Formula	Symmetry	Functional	Longitudinal wave velocity v_l [km s⁻¹]	v_T [km s⁻¹]	θ_D [K]	measured
full-Heusler Ni2NbSn	-	AM05	5.10	2.10	279	Debye temperature = 206 K (calorimetric, low-temperature specific heat)
lithium fluoride	-	DFT (PBEsol)	7.27	4.41	721	longitudinal speed of sound = 7.323 km/s (isotropic speed), transverse speed of sound = 4.308 km/s (rock salt, 298 K, adiabatic, Hill average from single-crystal constants, ultrasonic pulse), Debye temperature = 730 K
hcp rhenium	-	r²SCAN+rVV10	5.53	2.95	401	longitudinal speed of sound = 5360 m/s, or 5.36 km/s (hcp, 293 K), transverse speed of sound = 2.89 km/s (polycrystal), Debye temperature = 415 K (calorimetric, low-temperature specific heat)
indium(III) antimonide	-	DFT-LDA	3.61	1.95	199	longitudinal speed of sound = 3.59 km/s (293 K), transverse speed of sound = 1.91 km/s (293 K), Debye temperature = 203 K
body-centered tetragonal indium metal	-	DFT (PBE)	2.45	0.784	87.1	longitudinal speed of sound = 2.56 km/s (polycrystal, 293 K), transverse speed of sound = 710 m/s (A6 (tetragonal)), Debye temperature = 108 K (low-temperature value)
YAB (yttrium aluminum borate)	R32	r²SCAN+rVV10	9.38	4.93	781	Debye temperature = 820 K (calorimetric, approximate value, from 1.5-25 K data, specific heat)
LaTi2Al20	Fd-3m	rVV10	7.21	4.40	557	-
A15 triniobium germanide	-	rev-vdW-DF2	5.52	2.66	347	longitudinal speed of sound = 5.78 km/s (300 K), transverse speed of sound = 2.9 km/s (300 K), Debye temperature = 302 K
LuCo3B2	P6/mmm	DFT (PBEsol)	6.50	3.75	569	Debye temperature = 476 K (calorimetric, specific heat)
chalcopyrite CuInSe2	I-42d	LAK	4.02	2.09	233	longitudinal speed of sound = 4.143 km/s (polycrystal, 295 K, ultrasonic pulse-echo), transverse speed of sound = 1.982 km/s (polycrystal, 295 K, ultrasonic pulse-echo), Debye temperature = 221.9 K (chalcopyrite)
YCo3B2	P6/mmm	DFT (PBEsol)	7.33	4.22	635	Debye temperature = 573 K (calorimetric, specific heat)
V2CAs	P63/mmc	SCAN	7.62	4.38	634	Debye temperature = 444 K (211 MAX phase, calorimetric)